First-principles data

AlB₃P₂As₂ in P3m1, +1% equibiaxial strain in (0001)
functional: WC+SOC
N(E) within ~0.2 eV of E_F: 0.119 states/eV per atom

ordered Al₀.₅In₀.₅N in P4̄m2, under uniaxial strain of +3% in the [100] direction
functional: PBEsol+D4
wavenumber of the lowest-lying optical phonon at the Brillouin zone centre (negative if imaginary): 206.1 cm-1

Cs₃KAu₂P₂ in Pm, with the lattice vectors of Cs₃KAg₂P₂
functional: DFT-r2SCAN
average nearest-neighbour interatomic distance: 2.998 Å
mean bond length between the Au site and its 2 nearest neighbours: 2.409 Å

KCaI₂Br in Cmcm
functional: DFT-PBEsol
atomic volume: 36 A^3/atom

Ti₆O in P3̄1m, -2% equibiaxial strain in (112̄0)
functional: SevenNet-l3i5 (machine-learned potential)
wavenumber of the lowest-lying optical phonon at the Brillouin zone centre (negative if imaginary): 129.2 cm-1

AlTe (aluminum monotelluride) in Fm3̄m
functional: OFR2
atomic volume: 24 A^3/atom

Ba₂WO₅ in Pnma
functional: DFT-HSE06
theoretical energy band gap: 4.3 eV
experiment: band gap 3.9 eV (powder, UV-vis diffuse reflectance)

HgGa₄P₄Se in R3m, +1.5% equibiaxial strain in (0001)
functional: DFT-HSE06
theoretical lowest direct bandgap: 1.595 eV
elastic strain energy: 5.007 meV atom⁻¹
mean biaxial stress (tension positive): 2.390 GPa

ScAlGe in Cmcm
functional: rSCAN
E_form: -0.7 eV per atom

K₅AuCl₄ in C2/m
functional: DFT-PBEsol
remark: without LO-TO splitting
ω_max(Γ): 158 cm-1

Cs3AuI2 in I4/mmm
functional: HISS+SOC
theoretical energy band gap: 3.4 eV

tetragonal scheelite lutetium niobate
functional: LAK
remark: doubtful: it includes the strain energy of another functional's geometry
E_form: -3.5 eV per atom

Hf3TiPd2 in P4mm, -1.6% biaxial strain in the (001) plane
functional: MACE-MPA-0 (machine-learned potential)
wavenumber of the lowest-lying optical phonon at the Brillouin zone centre (negative if imaginary): 59.52 cm-1

Y₂Sc₂AlN₅ in R3m
functional: DFT-r2SCAN
wavenumber of the lowest-lying optical phonon at the Brillouin zone centre (negative if imaginary): 103.3 cm-1

Be2C3 in Pnnm, +2.4% uniaxial strain along [010]
functional: DFT-HSE06
theoretical energy band gap: 1.7 eV

Sr4As2HBr in R-3m
functional: optB88-vdW
bulk modulus K: 26 GPa

beta-Sn in I41/amd, +2% biaxial strain in the (110) plane, other dimensions held
functional: DFT-PBEsol
wavenumber of the lowest-lying optical phonon at the Brillouin zone centre (negative if imaginary): 43.31 cm-1

Sn₄CdSe₅ in I4/m
functional: PET-OMAD-S (machine-learned potential)
E_form: -0.4 eV per atom

Fe3CoNi2Zn2N2 in Fmmm
functional: DFT-r2SCAN
magnetization M: 0.9 μB per atom

MgHgTe2 in Pmn21
functional: BLYP
remark: without LO-TO splitting
ω_max(Γ): 230 cm-1

LiHfNO in Pmmn
functional: MACE-MPA-0+D3(BJ) (machine-learned potential)
E_form: -2.4 eV per atom

In₂Si in I4/mcm
functional: SevenNet-l3i5 (machine-learned potential)
remark: doubtful: it relaxed to a cell whose proportions differ from the given one's by over 8%
E_form: 0.2 eV per atom

CsMgSbBr₆ in P312, at 3 GPa
functional: PET-OMat-S (machine-learned potential)
remark: without LO-TO splitting
ω_max(Γ): 263 cm-1

In₂Ga₃P₄Sb in R3m, -1.6% equibiaxial strain in (0001)
functional: PET-MAD-S 1.6 (machine-learned potential)
elastic strain energy: 5.594 meV atom⁻¹
mean biaxial stress (tension positive): -2.358 GPa

CaMgScIn in F-43m
functional: DFT (LDA)
wavenumber of the lowest-lying optical phonon at the Brillouin zone centre (negative if imaginary): 128.7 cm-1

K2Ag2TiS4 in C222
functional: DFT (LDA)
CBM effective mass: 0.64 m0

Ca4Sn2Se5S in C2
functional: PET-OMAD-S (machine-learned potential)
Hill shear modulus: 29.42 GPa
Hill Young's modulus E_H: 74.17 GPa
max. Γ phonon freq. (computed cell): 219.8 cm-1
enthalpy of mixing ΔH_mix from the Immm end members Ca₂SnS₃ and Ca₂SnSe₃: 3.553 meV atom⁻¹
Hill-averaged Poisson ratio: 0.261
polycrystalline P-wave velocity: 4.497 km/s

Ga₅PAs₂Sb₂ in Imm2
functional: DFT-r2SCAN
CBM effective mass: 0.05 m0

ordered Sn₁.₅Si₁.₅Pb in P3m1
functional: DFT-r2SCAN
atomic volume: 31 A^3/atom

Ga2AlAs3 in Cmc21
functional: optPBE-vdW
CBM effective mass: 0.04 m0

Ga₂Se₂Te in I4₁md, under uniaxial strain of -1% in the [001] direction
functional: r2SCAN+SOC
elastic strain energy: 0.376 meV atom⁻¹
longitudinal stress in uniaxial tension (+) or compression (−): -0.409 GPa

ordered Ga₀.₂₅Al₀.₇₅Sb in Pmm2
functional: DFT (LDA)
E_form: -0.2 eV per atom